Calculated properties

VIr2Rh (space group No. 123) by PET-OMAD-S (machine-learned potential) (remark: without LO-TO splitting) -> highest-frequency Γ mode without LO–TO splitting 227 cm^-1
Ta2WMoP4 (space group No. 38) by PET-OMat-S (machine-learned potential) (remark: without LO-TO splitting) -> highest-frequency Γ mode without LO–TO splitting 417 cm^-1
Pb2Sb2O7 (lead antimonate) (space group No. 74) by r2SCAN (remark: without LO-TO splitting) -> highest-frequency Γ mode without LO–TO splitting 759 cm^-1
Ti3PbB (space group No. 221) by PET-OMat-S (machine-learned potential) (remark: without LO-TO splitting) -> highest-frequency Γ mode without LO–TO splitting 658 cm^-1
CO2 (carbon dioxide) (space group No. 62) by r2SCAN+D3(BJ) (remark: without LO-TO splitting) -> highest-frequency Γ mode without LO–TO splitting 2417 cm^-1 [expt.: CO2 (alpha-CO2 (cubic), Pa-3): highest zone-centre phonon 2344 cm⁻¹ (film, 65 K, infrared transmission spectroscopy)]
W4Nb3Mo (space group No. 8), +1.5% biaxial strain in the (001) plane, other dimensions held by r2SCAN (remark: without LO-TO splitting) -> highest-frequency Γ mode without LO–TO splitting 266 cm^-1
Hf2PtS6 (space group No. 164) by rVV10 (remark: without LO-TO splitting) -> highest-frequency Γ mode without LO–TO splitting 323 cm^-1
Ti2TaMoC4 (space group No. 10) by PET-OMat-S (machine-learned potential) (remark: without LO-TO splitting) -> highest-frequency Γ mode without LO–TO splitting 724 cm^-1
BaMgOPo (space group P63mc), +3% biaxial strain in the (0001) plane by PET-MAD-S 1.6 (machine-learned potential) (remark: without LO-TO splitting) -> highest-frequency Γ mode without LO–TO splitting 617 cm^-1
Cu6SnWSe4S4 (space group Imm2), +1.6% biaxial strain in the (010) plane by HSE06 (remark: without LO-TO splitting) -> highest-frequency Γ mode without LO–TO splitting 442 cm^-1
vacancy-ordered double perovskite rubidium hexachlorostannate, -1% uniaxial strain along [001] by r2SCAN (remark: without LO-TO splitting) -> highest-frequency Γ mode without LO–TO splitting 309 cm^-1 [expt.: unstrained Rb2SnCl6 (Fm-3m): highest zone-centre phonon 318.2 cm⁻¹ (single crystal, 295 K, Raman)]
SnSc2Te4 (space group R-3m) by rVV10 (remark: without LO-TO splitting) -> highest-frequency Γ mode without LO–TO splitting 225 cm^-1
CoPt2Al4 (space group No. 166), +2.4% biaxial strain in the (0001) plane, other dimensions held by PBEsol (remark: without LO-TO splitting) -> highest-frequency Γ mode without LO–TO splitting 329 cm^-1
CaCoPH (space group No. 166) by r2SCAN (remark: without LO-TO splitting) -> highest-frequency Γ mode without LO–TO splitting 1654 cm^-1
Ruddlesden-Popper Sr2TiO4 (space group I4/mmm), +1% biaxial strain in the (110) plane by r2SCAN (remark: without LO-TO splitting) -> highest-frequency Γ mode without LO–TO splitting 552 cm^-1 [expt.: unstrained Sr2TiO4 (I4/mmm): highest zone-centre phonon 578 cm⁻¹ (powder, Raman)]
6H-silicon carbide, -0.5% biaxial strain in the (10-10) plane by PBEsol (remark: without LO-TO splitting) -> highest-frequency Γ mode without LO–TO splitting 943 cm^-1 [expt.: unstrained SiC (3C (zinc blende), F-43m): highest zone-centre phonon 797.5 cm⁻¹ (292 K, FTIR reflectance)]